## MnPd4CuGa2 (P4/mmm, tetragonal), at 1.5 gigapascals
GGA-PBEsol results
lattice constant a: 4.412 Å
lattice constant c: 5.643 Å
density: 10.33 g/cm³
mean distance to the nearest neighbour: 2.618 Å
shortest distance from Mn to its first shell of neighbours: 2.620 Å
longest distance from Mn to its first shell of neighbours: 3.120 Å

## La3Ni2S6 (I4/mmm, tetragonal), (001) biaxial strain, ε = -1.2%
r²SCAN results
lattice constant a: 4.583 Å
lattice constant c: 22.62 Å
density: 5.078 g/cm³
mean distance to the nearest neighbour: 2.547 Å
shortest distance from Ni to its first shell of neighbours: 2.321 Å
longest distance from Ni to its first shell of neighbours: 2.321 Å

## Sr2AuZn (P21/m), -1.5% biaxial strain in the (001) plane
r²SCAN results
lattice constant a: 6.202 Å
lattice constant b: 4.453 Å
lattice constant c: 9.117 Å
density: 6.062 g/cm³
mean distance to the nearest neighbour: 2.979 Å
shortest distance from Zn to its first shell of neighbours: 2.650 Å

## NiSiP2 (P-4m2, tetragonal), (001) biaxial strain, ε = +0.5%
r²SCAN results
lattice constant a: 3.489 Å
lattice constant c: 5.491 Å
density: 3.695 g/cm³
mean distance to the nearest neighbour: 2.206 Å
shortest distance from Ni to its first shell of neighbours: 2.192 Å
longest distance from Ni to its first shell of neighbours: 2.192 Å

## Cd2HgO3 (Imm2, orthorhombic)
r²SCAN results
lattice constant a: 3.636 Å
lattice constant b: 10.93 Å
lattice constant c: 5.132 Å
density: 7.713 g/cm³
mean distance to the nearest neighbour: 2.212 Å

## Ba3ZrTi2O9 (Amm2, orthorhombic), (001) biaxial strain, ε = -0.5%
GGA-PBEsol results
lattice constant a: 4.042 Å
lattice constant b: 5.679 Å
lattice constant c: 17.18 Å
density: 6.257 g/cm³
mean distance to the nearest neighbour: 2.136 Å
shortest distance from Ti to its first shell of neighbours: 1.918 Å

## SnGeS3 (P21/c, monoclinic)
r²SCAN+rVV10 results
lattice constant a: 7.287 Å
lattice constant b: 10.12 Å
lattice constant c: 6.854 Å
density: 3.916 g/cm³
mean distance to the nearest neighbour: 2.296 Å
β of the conventional cell: 105.1 °
expt.: b = 10.22, c = 6.873 Å (on the paper's own axes), density 3.879 g/cm³ (monoclinic, calculated from X-ray cell)

## Ba3In2As2P2 (Cm, monoclinic), (001) biaxial strain, ε = +1.5%
HSE results
lattice constant a: 15.18 Å
lattice constant b: 4.495 Å
lattice constant c: 10.94 Å
density: 4.830 g/cm³
mean distance to the nearest neighbour: 2.788 Å
shortest distance from Ba to its first shell of neighbours: 3.108 Å

## Nb8Rh (I4/mmm, tetragonal)
r²SCAN results
lattice constant a: 9.752 Å
lattice constant c: 3.304 Å
density: 8.942 g/cm³
mean distance to the nearest neighbour: 2.809 Å

## LiTiPb2O6 (R3), +1.5% uniaxial strain along [1-100]
r²SCAN results
lattice constant a: 5.504 Å
lattice constant c: 14.65 Å
density: 7.404 g/cm³
mean distance to the nearest neighbour: 2.023 Å
shortest distance from Pb to its first shell of neighbours: 2.138 Å
longest distance from Pb to its first shell of neighbours: 2.369 Å

## Ti3W3Al2C4 (P3m1, trigonal), -0.8% strain applied along the [0001] axis
r²SCAN results
lattice constant a: 3.013 Å
lattice constant c: 18.56 Å
density: 9.074 g/cm³
mean distance to the nearest neighbour: 2.224 Å
shortest distance from W to its first shell of neighbours: 2.105 Å
longest distance from W to its first shell of neighbours: 2.125 Å

## In5Ga3Te8 (Pm, monoclinic)
GGA-PBEsol results
lattice constant a: 4.403 Å
lattice constant b: 4.315 Å
lattice constant c: 23.33 Å
density: 6.758 g/cm³
mean distance to the nearest neighbour: 2.803 Å
β of the conventional cell: 90.06 °

## Y3ZnGa2 (I4/mmm, tetragonal)
r²SCAN results
lattice constant a: 5.034 Å
lattice constant c: 21.41 Å
density: 5.774 g/cm³
mean distance to the nearest neighbour: 3.070 Å
shortest distance from Y to its first shell of neighbours: 3.057 Å
longest distance from Y to its first shell of neighbours: 3.108 Å

## Rb2SrCaAsP (Pm), +1.5% uniaxial strain along [100]
HSE results
lattice constant a: 8.008 Å
lattice constant b: 5.238 Å
lattice constant c: 10.47 Å
density: 3.058 g/cm³
mean distance to the nearest neighbour: 3.147 Å
shortest distance from As to its first shell of neighbours: 3.048 Å

## As2O3 (arsenic trioxide) (R3m, rhombohedral)
HSE06+D3 results
lattice constant a: 5.298 Å
density: 3.558 g/cm³
mean distance to the nearest neighbour: 1.795 Å
expt.: As2O3 (arsenolite, Fd-3m): density 3.86 g/cm³ (298 K)

## PtNi6Au (P4/mmm, tetragonal), (001) biaxial strain, ε = -1.5%
GGA-PBEsol results
lattice constant a: 3.566 Å
lattice constant c: 7.364 Å
density: 13.20 g/cm³
mean distance to the nearest neighbour: 2.522 Å
shortest distance from Ni to its first shell of neighbours: 2.522 Å
longest distance from Ni to its first shell of neighbours: 2.591 Å

## B2 calcium telluride, at 1.5 gigapascals
HSE results
lattice constant a: 3.874 Å
density: 4.790 g/cm³
mean distance to the nearest neighbour: 3.355 Å
shortest distance from Te to its first shell of neighbours: 3.355 Å
longest distance from Te to its first shell of neighbours: 3.355 Å
change in volume: -3.243 %
expt.: CaTe (B1, Fm-3m) at ambient pressure: density 4.33 g/cm³

## corundum-type Mg4Ta2O9, (0001) biaxial strain, ε = +1.5%
HSE results
lattice constant a: 5.231 Å
lattice constant c: 13.91 Å
density: 6.078 g/cm³
mean distance to the nearest neighbour: 1.979 Å
shortest distance from Ta to its first shell of neighbours: 1.905 Å
longest distance from Ta to its first shell of neighbours: 2.117 Å
expt.: unstrained Mg4Ta2O9 (P-3c1): a = 5.161, c = 14.043 Å

## CoPtCu5 (Cm), +1% biaxial strain in the (001) plane
GGA-PBEsol results
lattice constant a: 11.06 Å
lattice constant b: 2.637 Å
lattice constant c: 6.194 Å
density: 11.31 g/cm³
mean distance to the nearest neighbour: 2.485 Å
shortest distance from Pt to its first shell of neighbours: 2.531 Å

## spinel magnesium orthogermanate, at 2.5 gigapascals
HSE results
lattice constant a: 8.205 Å
density: 4.454 g/cm³
mean distance to the nearest neighbour: 1.853 Å
shortest distance from O to its first shell of neighbours: 1.772 Å
longest distance from O to its first shell of neighbours: 1.772 Å
change in volume: -1.328 %
expt.: Mg2GeO4 (spinel, Fd-3m): a = 8.255 Å (high-pressure phase); Mg2GeO4 (spinel, Fd-3m) at ambient pressure: density 4.389 g/cm³ (single crystal, 298 K)

## ZrNbVN3 (Imm2, orthorhombic), (001) biaxial strain, ε = -2.4%
GGA-PBEsol results
lattice constant a: 2.989 Å
lattice constant b: 4.271 Å
lattice constant c: 9.488 Å
density: 7.597 g/cm³
mean distance to the nearest neighbour: 2.100 Å
shortest distance from N to its first shell of neighbours: 2.030 Å

## C7H9N (Fdd2, orthorhombic), at 2 gigapascals
HSE06+D3 results
lattice constant a: 12.94 Å
lattice constant b: 14.04 Å
lattice constant c: 6.002 Å
density: 1.305 g/cm³
mean distance to the nearest neighbour: 1.129 Å
shortest distance from H to its first shell of neighbours: 1.080 Å
expt.: C7H9N (Fdd2): a = 13.782, b = 14.805, c = 6.317 Å (120 K, diffraction, on the paper's own axes)

## SiGe7 (P-4m2, tetragonal), -3% strain applied along the [001] axis
r²SCAN results
lattice constant a: 4.023 Å
lattice constant c: 10.93 Å
density: 5.037 g/cm³
mean distance to the nearest neighbour: 2.426 Å
shortest distance from Ge to its first shell of neighbours: 2.405 Å
longest distance from Ge to its first shell of neighbours: 2.443 Å

## Ca2Au4GaGe3 (P-4m2)
r²SCAN results
lattice constant a: 4.321 Å
lattice constant c: 10.90 Å
density: 9.425 g/cm³
mean distance to the nearest neighbour: 2.698 Å
shortest distance from Au to its first shell of neighbours: 2.489 Å
longest distance from Au to its first shell of neighbours: 2.623 Å

## SiSn (P3m1, trigonal)
r²SCAN results
lattice constant a: 4.248 Å
lattice constant c: 34.78 Å
density: 4.484 g/cm³
mean distance to the nearest neighbour: 2.601 Å
shortest distance from Si to its first shell of neighbours: 2.599 Å
longest distance from Si to its first shell of neighbours: 2.619 Å

## NaTiS2 (sodium titanium disulfide) (P-3m1, trigonal), at 15 gigapascals
r²SCAN results
lattice constant a: 3.330 Å
lattice constant c: 6.438 Å
density: 3.624 g/cm³
mean distance to the nearest neighbour: 2.456 Å
shortest distance from Ti to its first shell of neighbours: 2.401 Å
longest distance from Ti to its first shell of neighbours: 2.401 Å

## Ca4Zr3TiO12 (P4/mmm, tetragonal), at 2 gigapascals
r²SCAN results
lattice constant a: 4.050 Å
lattice constant c: 16.11 Å
density: 4.233 g/cm³
mean distance to the nearest neighbour: 2.158 Å
mean distance from the Ca site to its 12 nearest neighbours: 2.860 Å

## Hf2ZrTiSi4 (Pm, monoclinic), -1.5% strain applied along the [100] axis
r²SCAN results
lattice constant a: 5.122 Å
lattice constant b: 3.753 Å
lattice constant c: 6.850 Å
density: 7.673 g/cm³
mean distance to the nearest neighbour: 2.546 Å
shortest distance from Zr to its first shell of neighbours: 2.686 Å

## PdSn3 (Cmce, orthorhombic)
r²SCAN results
lattice constant a: 17.33 Å
lattice constant b: 6.509 Å
lattice constant c: 6.533 Å
density: 8.340 g/cm³
mean distance to the nearest neighbour: 2.818 Å
shortest distance from Pd to its first shell of neighbours: 2.805 Å
expt.: a = 17.2, b = 6.47, c = 6.5 Å (diffraction, on the paper's own axes)

## SiH2Br2 (C2/c, monoclinic), at 4 gigapascals
HSE06+D3 results
lattice constant a: 12.74 Å
lattice constant b: 4.108 Å
lattice constant c: 14.42 Å
density: 3.586 g/cm³
mean distance to the nearest neighbour: 1.757 Å
shortest distance from Br to its first shell of neighbours: 2.202 Å

## VPt3Zn2 (P4/mmm, tetragonal), (001) biaxial strain, ε = +1.6%
r²SCAN results
lattice constant a: 2.830 Å
lattice constant c: 10.76 Å
density: 14.78 g/cm³
mean distance to the nearest neighbour: 2.672 Å
shortest distance from Pt to its first shell of neighbours: 2.663 Å
longest distance from Pt to its first shell of neighbours: 2.830 Å

## NaHCl2 (Pnnm, orthorhombic), +4.5% strain applied along the [010] axis
HSE results
lattice constant a: 5.788 Å
lattice constant b: 7.261 Å
density: 1.801 g/cm³
mean distance to the nearest neighbour: 1.874 Å
shortest distance from Cl to its first shell of neighbours: 1.550 Å
longest distance from Cl to its first shell of neighbours: 1.550 Å